{"formula": "BaAuTeF", "sg": "Cmme, No. 67", "xc": "r²SCAN+rVV10", "volume [Å³/atom]": 26}
{"formula": "Li2CuAsO4", "sg": "Pmn21, No. 31", "xc": "DFT-r2SCAN", "volume [Å³/atom]": 11}
{"formula": "AuAlSiTe4", "sg": "C2, No. 5", "xc": "DFT-r2SCAN", "volume [Å³/atom]": 33}
{"formula": "KZn2Sb2", "sg": "I4/mmm, No. 139", "xc": "r²SCAN+rVV10", "volume [Å³/atom]": 27}
{"formula": "La4Ni3O8", "sg": "I4/mmm, No. 139", "xc": "r²SCAN+U", "volume [Å³/atom]": 14, "experimental value": "volume = 13.72 Å³/atom (diffraction)"}
{"formula": "CoNi5Pt2", "sg": "P4/mmm", "xc": "DFT-r2SCAN", "volume [Å³/atom]": 12}
{"formula": "Pd3S", "sg": "Cmcm, No. 63", "xc": "DFT-r2SCAN", "volume [Å³/atom]": 16}
{"formula": "MgAl2H8", "sg": "P1, No. 1", "xc": "vdW-DF-cx", "volume [Å³/atom]": 10}
{"formula": "Y2NiFeO6", "sg": "P21/c, No. 14", "xc": "r²SCAN+U", "volume [Å³/atom]": 11}
{"formula": "NaCl-type AgI", "xc": "HSE06+D3", "volume [Å³/atom]": 27, "experimental value": "AgI (P6mm): volume = 34.45 Å³/atom (diffraction)"}
{"formula": "Re2GaAlGe2", "sg": "P4/nmm, No. 129", "xc": "DFT-r2SCAN", "volume [Å³/atom]": 14}
{"formula": "Gd3Mn3Cl", "sg": "P-6m2, No. 187", "xc": "DFT-PBE", "volume [Å³/atom]": 24}
{"formula": "Th2Fe2Si2C", "sg": "C2/m", "xc": "DFT-r2SCAN", "volume [Å³/atom]": 17}
{"formula": "BaAgSb", "sg": "P63/mmc", "xc": "HSEsol", "volume [Å³/atom]": 31, "experimental value": "volume = 30.99 Å³/atom (diffraction)"}
{"formula": "Sc3Ir3Si4", "sg": "Im-3m, No. 229", "xc": "DFT-PBE", "volume [Å³/atom]": 17}
{"formula": "MnNi3CuIn", "sg": "R3m, No. 160", "xc": "DFT-r2SCAN", "volume [Å³/atom]": 13}
{"formula": "Cu6VO8Br", "sg": "Fm-3m", "xc": "DFT-r2SCAN", "volume [Å³/atom]": 11}
{"formula": "Rb2SrBr2Cl2", "sg": "I212121, No. 24", "case": "without spin polarization", "xc": "r²SCAN+rVV10", "volume [Å³/atom]": 31}
{"formula": "SbCl3F6", "sg": "P2/c", "xc": "r²SCAN+D4", "volume [Å³/atom]": 18, "experimental value": "SbCl3F6 (Cmce): volume = 18.11 Å³/atom (130 K, diffraction)"}
{"formula": "TiNb2Ru3As3", "sg": "Amm2", "xc": "DFT-PBEsol", "volume [Å³/atom]": 15}
{"formula": "Co(IO3)3", "sg": "R3, No. 146", "xc": "r²SCAN+rVV10", "volume [Å³/atom]": 17}
{"formula": "HgS", "sg": "Pnma, No. 62", "xc": "r²SCAN+rVV10", "volume [Å³/atom]": 24, "experimental value": "HgS (F-43m): volume = 25.05 Å³/atom (diffraction)"}
{"formula": "NaMgF3", "sg": "P4/mbm, No. 127", "xc": "DFT-r2SCAN", "volume [Å³/atom]": 11, "experimental value": "NaMgF3 (Pnma): volume = 11.29 Å³/atom (diffraction)"}
{"formula": "KHSO4", "sg": "P41, No. 76", "xc": "DFT-r2SCAN", "volume [Å³/atom]": 16, "experimental value": "KHSO4 (Pbca): volume = 13.95 Å³/atom (diffraction)"}